[GGA-PBEsol] Al2YbGdO6 [P-3m1], pressure: 5 GPa (remark: 4f moments left out): max. atomic spin moment m_s = 6.764 Bohr magnetons
[LDA] Al7N2P3As2 [Cm]: calculated direct band gap = 0.875 eV
[GGA-PBE] SnAuMg [F-43m], in the unit cell of MgCuSn: lowest zone-centre optic mode frequency (negative when imaginary) = 160.3 1/cm
[rev-vdW-DF2] GeVCSn [R3m], pressure: 8 GPa: volume change = -9.501 %
[GGA-PBE] In2Ni3S2 [R-3m], uniaxially strained by +3% along [0001], zero transverse strain: DOS within ~0.2 eV of E_F = 0.521 states/eV per atom, energy relative to the unstrained structure = 5.108 meV/atom, tension-positive uniaxial stress = 3.196 GPa
[r²SCAN] ZrSn2PtSe8 [C2/m], +1.5% shear strain between [001] and [010]: mean nearest-neighbour distance = 2.602 Å, shortest center-to-vertex distance in the Pt coordination polyhedron = 2.519 Å, longest Pt–neighbour distance in the first coordination sphere = 2.557 Å
[LDA] AlBN2 [P3m1], ε_biax = +1% in the (0001) plane: electron band mass = 0.50 m_e
[SevenNet-l3i5 (machine-learned potential)] rhombohedral BiFeO3 [R3c], -0.5% biaxial strain in the (0001) plane: cell volume per atom = 12.9 Å^3/atom [lab value: unstrained BiFeO3 (R3c): volume 12.36 Å³/atom (296 K, diffraction)]
[rSCAN] Pd6Ge2Si [P-6], -3.6% biaxial strain in the (0001) plane: DOS within ~0.2 eV of E_F = 0.224 states/eV per atom
[PET-MAD-S 1.6 (machine-learned potential)] LiPdGa2 [Fm-3m], +1.6% biaxial strain in the (001) plane: cell volume per atom = 14.3 Å^3/atom [lab value: unstrained LiPdGa2 (Fm-3m): volume 13.87 Å³/atom (diffraction)]
[GFN1-xTB (tight binding)] AlB3N2As2 [P3m1]: DOS within ~0.2 eV of E_F = 0.210 states/eV per atom
[LDA] MnS2 [Fd-3m] (remark: doubtful: the average over energy may be far from the value at the Fermi level itself, and can even change the other way): DOS within ~0.4 eV of E_F = 0.495 states/eV per atom
[GGA-PBEsol] Sn3Ge5 [P3m1], +0.5% biaxial strain in the (0001) plane: (0001) out-of-plane strain = -0.255 %
[PET-OMat-S (machine-learned potential)] rock salt lanthanum arsenide [Fm-3m]: bulk modulus K = 63 GPa [lab value: bulk modulus 92 GPa]
[WC] natroxalate (NaCO2), under uniaxial strain of -1% in the [010] direction (remark: doubtful): reciprocal of the direction-averaged inverse hole effective mass = 5.715 m_e
[rSCAN] ZnPbTe2 [R-3m]: DOS within ~0.2 eV of E_F = 0.109 states/eV per atom
[GGA-PBEsol] NbTaCN [R3m]: DOS within ~0.2 eV of E_F = 0.292 states/eV per atom, mean carrier speed at the Fermi energy = 7.724 10⁵ m/s
[rev-vdW-DF2] WPtTe4 [P2/m] (remark: without LO-TO splitting): maximum zone-center phonon frequency (no LO-TO splitting) = 180 1/cm
[GGA-PBEsol] cesium chloride [F-43m]: mean high-frequency relative permittivity = 2.029, orientationally averaged refractive index in the long-wavelength limit = 1.424, birefringence Δn (n_e − n_o) = 0.000 [lab value: CsCl (Pm-3m): electronic permittivity 2.63 (290 K), refractive index 1.644 (at 538 nm)]
[PBE+D3(BJ)] Ga2SeS [P3m1], at 4.5 GPa: a-axis length = 3.601 Å, unit cell dimension c = 14.75 Å, volumetric mass density = 5.024 g/cm^3, mean nearest-neighbour distance = 2.369 Å, avg. NN distance at the Ga site (4 neighbors) = 2.380 Å
[GGA-PBE] Zr2SnSiO8 [Pmmm]: calculated direct band gap = 1.714 eV
[MACE-MPA-0 (machine-learned potential)] Ti2PbCaO6 [P4/mmm]: cell volume per atom = 12.1 Å^3/atom
[PET-OMat-S (machine-learned potential)] CuAl5 [R-3c]: C44 = 4.75 GPa
[HSEsol] YKS2 [R-3m]: calculated bandgap = 3.26 eV [lab value: YKS2 (R-3m): band gap 4.01 eV (doped, band edge in photoluminescence excitation)]
[r²SCAN] tungsten dioxide [I41/amd]: volumetric mass density = 11.03 g/cm^3, mean nearest-neighbour distance = 1.988 Å, a-axis length = 3.974 Å, unit cell dimension c = 8.230 Å, avg. NN distance at the W site (6 neighbors) = 2.026 Å [lab value: WO2 (monoclinic, P21/c): density 10.8 g/cm³ (298 K)]
[AM05] LiC [Immm]: cell volume per atom = 11.7 Å^3/atom [lab value: volume 11.99 Å³/atom (diffraction)]
[PET-OMat-S (machine-learned potential)] Heusler MnNi2Ge [Fm-3m]: lowest zone-centre optic mode frequency (negative when imaginary) = 138.2 1/cm
[r²SCAN] AgAsF4 [Cmmm]: calculated direct band gap = 2.198 eV
[GGA-PBEsol] Fe2CaPAs [I4mm], under uniaxial strain of -2% in the [100] direction: unit cell dimension c = 10.08 Å, volumetric mass density = 5.769 g/cm^3, mean nearest-neighbour distance = 2.366 Å, shortest center-to-vertex distance in the P coordination polyhedron = 2.164 Å, longest P–neighbour distance in the first coordination sphere = 2.184 Å, average transverse strain = 0.673 %
[GGA-PBE] CFTSe [Fmm2], ε_biax = -2.4% in the (100) plane: longest Se–neighbour distance in the first coordination sphere = 2.668 Å, (100) out-of-plane strain = 2.132 %
[GGA-PBE] YTaCu2Si4 [P4mm], +2.4% biaxial strain in the (110) plane: cell volume per atom = 16.6 Å^3/atom
[PBE+U] Fe4SrO7 [C2/c]: a-axis length = 13.95 Å, unit cell dimension b = 9.479 Å, unit cell dimension c = 5.833 Å, β angle of the conventional unit cell = 106.6 degrees